Simulation summary

| compound | symmetry | case | functional | remark | result | lab value |
|---|---|---|---|---|---|---|
| tetragonal ScPt2Cu | #139 | - | DFT (PBEsol) | without LO-TO splitting | top zone-centre optical mode 250 1/cm | - |
| chalcopyrite MgSiP2 | #122 | - | MN15 | - | computed energy band gap 3.2 eV | band gap = 2.34 eV (chalcopyrite, UV-vis-NIR transmittance) |
| Ta2GaC MAX phase | #194 | under uniaxial strain of +2.4% in the [1-100] direction | MACE-MPA-0 (machine-learned potential) | without LO-TO splitting | top zone-centre optical mode 551 1/cm | - |
| ZrSe2 | R-3m | +1.5% biaxial strain in the (0001) plane, other dimensions held | PET-OMat-S+D3(BJ) (machine-learned potential) | - | total energy per atom referenced to zero strain 4.369 meV per atom; average in-plane normal stress (+ tensile, − compressive) 1.822 GPa | - |
| MgCdSSe | Pmm2 | at 1 GPa | vdW-DF-cx | - | computed direct band gap 1.771 eV | - |
| rutile SnO2 | P42/mnm | +1% biaxial strain in the (100) plane | DFT (PBEsol) | - | mean atomic volume 12 Å3/atom | unstrained SnO2 (P42/mnm): volume = 11.92 Å³/atom (diffraction) |
| Ti4PdAg | Cmmm | - | r2SCAN+rVV10 | - | average DOS within approximately ±0.2 eV of the Fermi level 0.518 states/eV per atom | - |
| BiScO2S | P4mm | - | hybrid DFT (HSE06) | - | electron effective mass m* 0.31 m0 | - |
| tetragonal RhIr2Al3 | #123 | - | DFT (LDA) | - | mean atomic volume 13 Å3/atom | - |
| rhombohedral Li4AgCl5 | #160 | under uniaxial strain of -1% in the [1-100] direction | DFT (r2SCAN) | - | computed direct band gap 3.203 eV | - |
| Mg2ScSn | P4/mmm | at 6 GPa | DFT (LDA) | - | lowest ω_opt(Γ) (< 0 if imaginary) 165.2 1/cm | - |
| tetragonal Ti3Ir2Pt | #123 | biaxially strained by +2.4% in the (001) plane, cell otherwise fixed | DFT (r2SCAN) | - | average DOS within approximately ±0.2 eV of the Fermi level 1.028 states/eV per atom; total energy per atom referenced to zero strain 26.47 meV per atom; average in-plane normal stress (+ tensile, − compressive) 10.73 GPa | - |
| trigonal RhAuSn2 | #164 | - | DFT (r2SCAN) | doubtful | ⟨vF⟩ 8.670 10⁵ m/s | - |
| triclinic RbLi2BiBr3Cl3 | #1 | biaxially strained by +1% in the (100) plane, cell otherwise fixed | DFT (PBEsol) | - | low-frequency dielectric constant 9 | - |
| orthorhombic MgRuGa | #47 | - | HISS | - | mean atomic volume 18 Å3/atom | - |
| W3Mo3SnGe | R3 | - | DFT (PBEsol) | - | lowest ω_opt(Γ) (< 0 if imaginary) 101.8 1/cm; phonon resistivity ρph perpendicular to c at T = 300 K 17.84 micro-ohm cm; e-ph resistivity at 300 K (I ∥ c) 17.81 micro-ohm cm; λe-ph 0.433; electron MFP at 300 K 6.206 nm | - |